Calculated properties

PBE+D3 run on α-As2Te3 (C2/m) finished: effective isotropic shear modulus μ = 25.4 GPa, E (polycrystalline average) = 61.0 GPa, ν (polycrystalline) = 0.204, c11 = 59.4 GPa, c12 = 8.8 GPa, c13 = 13.2 GPa
DFT-HSE06 run on w-aluminum nitride finished: compression modulus = 212 GPa; vs observed: bulk modulus 202 GPa (wurtzite)
B3LYP run on β-manganese monoboride finished: magnetic moment = 1.2 μ_B/atom; vs observed: saturation moment per atom 0.9182 μB (powder, magnetometry)
rev-vdW-DF2 run on rutile zinc fluoride (P4₂/mnm, tetragonal) finished: calculated band gap = 3.5 eV; vs observed: band gap 7.0 eV
r²SCAN0 run on chalcopyrite cadmium germanium phosphide finished: calculated direct gap Eg^dir = 2.64 eV; vs observed: band gap 1.72 eV (chalcopyrite, 300 K, direct, undoped)
MS2 run on tetragonal PbTiO3 (P4mm) finished: lattice constant a = 3.867 angstrom, lattice constant c = 4.264 angstrom; vs observed: a = 3.902, c = 4.147 Å (tetragonal)
r²SCAN+D3 run on perovskite rubidium cobalt fluoride (remark: the highest polar mode's) finished: transverse optical phonon frequency at the Γ point = 395 1/cm
AM05 run on RuO₂ (ruthenium(IV) oxide) (P4₂/mnm, tetragonal) finished: lattice constant a = 4.470 angstrom, lattice constant c = 3.086 angstrom; vs observed: a = 4.49, c = 3.106 Å
PBE0 run on O₂₁Pb₄Se₆V₂ (Fdd2, orthorhombic), structure from r2SCAN relaxation finished: calculated band gap = 4.3 eV
PET-OMat (a learned potential that was trained on PBE), at its own relaxed structure and not DFT's run on Au₂Tm (I4/mmm, tetragonal) finished: mean atomic volume = 21 Å3/atom; vs observed: volume 19.69 Å³/atom (diffraction)
optB88-vdW run on inverse spinel magnesium indium sulfide (Imma, orthorhombic) finished: compression modulus = 68 GPa
vdW-DF-cx run on ferroselite (iron diselenide) finished: effective isotropic shear modulus μ = 99.3 GPa, E (polycrystalline average) = 239 GPa, ν (polycrystalline) = 0.202, c11 = 235 GPa, c12 = 52.4 GPa, c13 = 96.9 GPa